First-principles data

Crystal & Symmetry & Case & lab value & Functional & Remark & Calculated band gap [eV] \\
\hline
ZrAg$_5$O$_3$ & P31m & - & - & DFT-PBEsol & - & 0.00 \\
Li$_2$AgBiI$_6$ & R3 & - & - & r2SCAN+D3(BJ) & - & 2.90 \\
Zr$_2$CS MAX phase & P6$_3$/mmc & (10-10) biaxial strain, ε = +3% & unstrained Zr2CS (211 MAX phase, hexagonal, P63/mmc): band gap = 0 eV (metallic, no gap) & HSE03 & - & 0.00 \\
BaPbSe$_2$ & P4/mmm & - & - & HSEsol & - & 1.50 \\
B$_4$P$_3$Sb & Amm2 & - & - & HSEsol & - & 1.00 \\
Nb$_6$PdAu & Pm-3 & - & - & HSE03 & - & 0.00 \\
SiTe & Cmc2$_1$ & (010) biaxial strain, ε = -2% & unstrained SiTe (amorphous): optical gap = 1.24 eV (mobility edge to mobility edge transition, pump-probe reflectivity) & rVV10 & doubtful: the gap is so narrow that the bands may be crossed or inverted & 0.10 \\
Zn$_5$HgS$_2$Te$_4$ & P3m1 & - & - & hybrid DFT (HSE06) & - & 0.63 \\
ZrSnO$_4$ & Cmmm & - & - & WC & - & 2.14 \\
H$_4$SnP$_2$F$_2$ & C2/m & (001) biaxial strain, ε = -3% & - & DD-PBE0 & - & 3.04 \\
HgP$_2$ & Pna2$_1$ & - & - & DD-RSH-CAM & - & 1.80 \\
NbIrCo$_2$ & P4/mmm & (110) biaxial strain, ε = +1.6% & - & HSEsol & - & 0.00 \\